Calculated properties

RuCoNi2 [R-3m, #166] | PET-OMat-S (machine-learned potential) | elastic tensor component C44 94.35 GPa | Poisson's ratio from the Hill-averaged bulk and shear moduli 0.292 | polycrystalline longitudinal sound velocity 6.010 km s⁻¹ | S-wave velocity of the polycrystalline material 3.255 km s⁻¹ | θD from elastic constants 475.4 K
ZrMnSi [Pnma, #62], spins alternating (010) planes | PBEsol | magnetization M 0.00 μB/atom
Au3Cu [Pm-3m] | r²SCAN | Poisson's ratio from the Hill-averaged bulk and shear moduli 0.409 | polycrystalline longitudinal sound velocity 3.436 km s⁻¹ | S-wave velocity of the polycrystalline material 1.348 km s⁻¹ | θD from elastic constants 179.1 K
ordered In0.25Al0.75N [Cm, #8], +3% uniaxial strain along [010] | HSE06@PBE | calculated E_gap 3.50 eV
Si2CGe [Cm, #8], +1% biaxial strain in the (001) plane | CHGNet 0.3.0 (machine-learned potential) (remark: doubtful: it relaxed to a cell whose proportions differ from the given one's by over 8%) | E_strained − E_unstrained 1.557 meV atom⁻¹ | average in-plane normal stress (+ tensile, − compressive) 1.575 GPa
Pb5STe4 [I4/mmm] | PBEsol | ΔHf -0.38 eV per atom
CdHgSSe [R3m, #160] | LAK | ΔHf -0.46 eV per atom
K2ZrMoS6 [P4/mmm, #123], at 6 GPa | PBE | volume per atom 22.0 A^3/atom
BaCdFeH6 [F-43m, #216], on the lattice of BaSrFeH6 | HSE06 | calculated smallest direct gap 2.559 eV
LaTi2BiO6 [R32, #155] | CHGNet 0.3.0 (machine-learned potential) | volume per atom 12.5 A^3/atom
Cr2HfO5 [C2/c, #15] | PBE+U | ΔHf -2.90 eV per atom
InScY4N6 [P-6m2, #187] | rVV10 | CBM effective mass 0.29 m_e
Pd6Ge2Si [P-6, #174], -1.2% biaxial strain in the (0001) plane | r²SCAN | strain perpendicular to the (0001) plane 1.933 %
HfTaSnS6 [P3m1, #156], at 4 GPa | PBE+SOC | DOS near EF (about ±0.2 eV) 0.247 states/eV per atom
Pb2ZrTiO6 [P4/mmm] | LDA (remark: doubtful: it includes the strain energy of another functional's geometry) | ΔHf -2.77 eV per atom
ordered AlSe0.5S0.5, freestanding sheet, on the lattice of Ga2SeS | HSE06@PBE | calculated E_gap 2.84 eV
Cu2ScAlO4 [P-3m1, #164] | PBEsol | K0 160 GPa
Cd2BiAsTe6 [P31m, #157] | LDA | DOS near EF (about ±0.2 eV) 0.583 states/eV per atom
LiNbNCl [P-6m2, #187], at 9 GPa | PBE | DOS near EF (about ±0.2 eV) 0.485 states/eV per atom
Si8C5Ge3 [Pm, #6] | PW91 | DOS near EF (about ±0.4 eV) 0.186 states/eV per atom
LiNbO3 (lithium niobate) [P4mm, #99] | PBE | ρ_calc 3.816 g/cm^3 | ⟨dNN⟩ 1.929 Å | length of lattice vector a 3.921 Å | unit cell dimension c 4.184 Å | d_min(Nb–any atom) 1.783 Å [experimental value: LiNbO3 (R3c): density = 4644 kg/m³ (single crystal, 277 K)]
Sr2LaTaP4 [C2/m, #12] | MACE-MPA-0 (machine-learned potential) | volume per atom 24.7 A^3/atom
Sc3InN4 [Pm-3m], -1.6% biaxial strain in the (001) plane | WC | E_strained − E_unstrained 8.200 meV atom⁻¹ | average in-plane normal stress (+ tensile, − compressive) -7.177 GPa
NaSbO3 (sodium antimonate) [R3c, #161] | B3LYP | calculated E_gap 3.33 eV [experimental value: NaSbO3 (ilmenite, R-3): band gap = 3.6 eV]
TaWSSe3 [P3m1, #156], +2.25% biaxial strain in the (0001) plane | r2SCAN+rVV10 | DOS near EF (about ±0.2 eV) 0.414 states/eV per atom
Pt5NiGe2Si2 [Cm] | PBEsol | density of states at the Fermi level 0.385 states/eV per atom
TaNb4CN4 [Amm2, #38], at 4 GPa | r²SCAN | volume per atom 10.8 A^3/atom
GeS (germanium monosulfide), freestanding sheet, +1.5% uniaxial strain along a shortest lattice vector, other dimensions held | revPBE+SOC | electron affinity (EA) 3.20 eV
ZrCr2N3 [P-3m1] | PBEsol | volume per atom 9.6 A^3/atom
BaPbSn2O6 [I-42m, #121], +3% biaxial strain in the (001) plane | PBE | CBM effective mass 0.51 m_e
Mo3S4Se2, freestanding sheet | GFN1-xTB (tight binding) | CBM effective mass 0.56 m_e
FeSn2 [I4/mcm], spins alternating (100) planes | PBEsol | volume per atom 18.2 A^3/atom [experimental value: FeSn2 (I4/mcm): volume = 18.92 Å³/atom (295 K, diffraction)]